First-principles data

Within HSE06, chalcopyrite MgP₂Si is found to have a volume of 21 Å³/atom. In experiments on MgP2Si (I-42d), the volume is 20.65 Å³/atom (diffraction).
Rh₆SbTa in P4/mmm (superlattice with 1/1 periodicity) was studied in HISS, where its calculated band gap equals 0.0 eV.
Within HSE06+D3(BJ), AuCuF₂S₂ in P2/c (superlattice with 2/2 periodicity) (remark: doubtful: it relaxed to a cell whose proportions differ from the given one's by over 8%) is found to have a formation energy of -0.5 eV/atom.
damiaoite (In₂Pt) was studied in MS-B86bl, where its volume equals 22 Å³/atom. As measured, it has a volume of 21.37 Å³/atom (diffraction).
Within r2SCAN+rVV10, L12 Rh₃Ti is found to have a density of states within about 0.4 eV of the Fermi level of 0.846 states/eV per atom.
IrNi3 in Imm2 was studied in SevenNet-0 (machine-learned potential), where its formation energy equals 0.0 eV/atom.
Co₂NbTa₂Ti₂W in P4̄m2 (superlattice with 2/2 periodicity) was studied in r2SCAN, where its formation energy equals 0.0 eV/atom.
Within PBEsol, InSSc₂ in P6₃/mmc is found to have a volume of 20 Å³/atom.
Within r2SCAN, trigonal BaSi₂ in P3̄m1 is found to have a lattice constant a of 4.053 Å, a lattice constant c of 5.376 Å, a density of 4.200 g/cm³, a mean distance to the nearest neighbour of 2.730 Å and a mean distance from Si to its 3 nearest neighbours of 2.439 Å. As measured, it has a = 4.047, c = 5.33 Å (experimental value quoted from Evers) and a density of 4.26 g/cm³ (high-pressure form, EuGe2 type).
FeMnSiV in Pmm2 (superlattice with 4/4 periodicity) was studied in SevenNet-0 (machine-learned potential), where its volume equals 11 Å³/atom.
Within rVV10, GaHf₄Sn in P4/mcc (superlattice with 1/1 periodicity) is found to have a density of states within about 0.4 eV of the Fermi level of 0.807 states/eV per atom.
MnCoGe in Pnma was studied in LDA, where its magnetic moment equals 1.2 μB/atom. Experimentally, MnCoGe (Pnma) has a saturation moment per atom of 1.38 μB (TiNiSi type).
Within SG4, HfZrZnN in C2/m (2 + 2 superlattice) (remark: doubtful: it includes the strain energy of another functional's geometry) is found to have a formation energy of -1.1 eV/atom.
Within r2SCAN, C₂CdN₄Zn in R3̄m (superlattice with 1/1 periodicity) is found to have an onset of strong absorption (10 per μm) of 4.415 eV, a reflectance at 589 nm of 14.15 %, a refractive index at 589 nm of 2.206, an extinction coefficient at 589 nm of 0.000, a refractive index at 193 nm of 2.036 and an extinction coefficient at 193 nm of 1.152.
Within MS-B86bl, Nb2CoIrSi2 in P-4m2 (1 + 1 superlattice) (remark: doubtful) is found to have an electron effective mass of 0.22 m_e.
Within r2SCAN, CdGeP₂ in R3m is found to have a density of states within about 0.4 eV of the Fermi level of 0.225 states/eV per atom.